Computed values

[r²SCAN+rVV10] CdZrBr6 [P-31c]: average volume per atom = 31.0 Å³/atom
[r²SCAN+U] CsBa2Fe2F11 [I4/mmm]: average volume per atom = 17.4 Å³/atom
[r²SCAN+U] Ag1 Cr1 O7 P2 [P21/c, no. 14]: average volume per atom = 11.7 Å³/atom
[r²SCAN+rVV10] C5H6Cl2GaN [P-1]: average volume per atom = 12.6 Å³/atom [measured: volume = 13.29 Å³/atom (143 K, diffraction)]
[DFT (r2SCAN)] Ag4 As1 [I4/m, no. 87]: average volume per atom = 17.7 Å³/atom
[DFT (r2SCAN)] Mg3Pt4In [I4/mmm]: average volume per atom = 16.0 Å³/atom
[r²SCAN+rVV10] Ge1 S4 Sn2 [Cm, no. 8]: average volume per atom = 26.8 Å³/atom
[r²SCAN+rVV10] S6 Sb1 Tl3 Y2 [C2/m, no. 12]: average volume per atom = 25.7 Å³/atom
[r²SCAN+rVV10] Cl3 In1 K2 [Pmmn, no. 59]: average volume per atom = 30.4 Å³/atom
[DFT (r2SCAN)] Sc4RuAu3 [P4/mmm]: average volume per atom = 18.6 Å³/atom
[DFT (r2SCAN)] Hf4 Ir3 Pd1 [Pm, no. 6]: average volume per atom = 18.1 Å³/atom
[DFT (r2SCAN)] Ba6MgIn5 [Cmmm]: average volume per atom = 39.5 Å³/atom
[r²SCAN+rVV10] Cl4 Cs2 K1 Tl1 [P2/m, no. 10]: average volume per atom = 36.0 Å³/atom
[r²SCAN+U] Co1 F6 Sn1 Zn1 [P312, no. 149]: average volume per atom = 14.1 Å³/atom
[DFT (r2SCAN)] CaCoRhB2 [I-4m2]: average volume per atom = 13.6 Å³/atom
[DFT (r2SCAN)] YZn2Ge [P4/mmm]: average volume per atom = 18.6 Å³/atom
[r²SCAN+U+rVV10] Cl8 Fe2 K1 Tl1 [C2/m, no. 12]: average volume per atom = 30.1 Å³/atom
[DFT (r2SCAN)] Ag2 Ca3 Sn3 [Cmcm, no. 63]: average volume per atom = 26.2 Å³/atom
[DFT (r2SCAN)] BaIr2Ge2 [P21/c]: average volume per atom = 21.9 Å³/atom
[DFT (r2SCAN)] Br3 Ca6 N2 P1 [C2/m, no. 12]: average volume per atom = 22.5 Å³/atom
[DFT (r2SCAN)] Al1 Pd3 Zr2 [P63/mmc, no. 194]: average volume per atom = 17.1 Å³/atom
[r²SCAN+rVV10] Hf1 O8 Se2 [P-3m1, no. 164]: average volume per atom = 14.4 Å³/atom
[DFT (r2SCAN)] Cu2 La3 Rh7 [R-3m, no. 166]: average volume per atom = 17.6 Å³/atom
[DFT (r2SCAN)] Ni4InSe8 [F-43m]: average volume per atom = 21.3 Å³/atom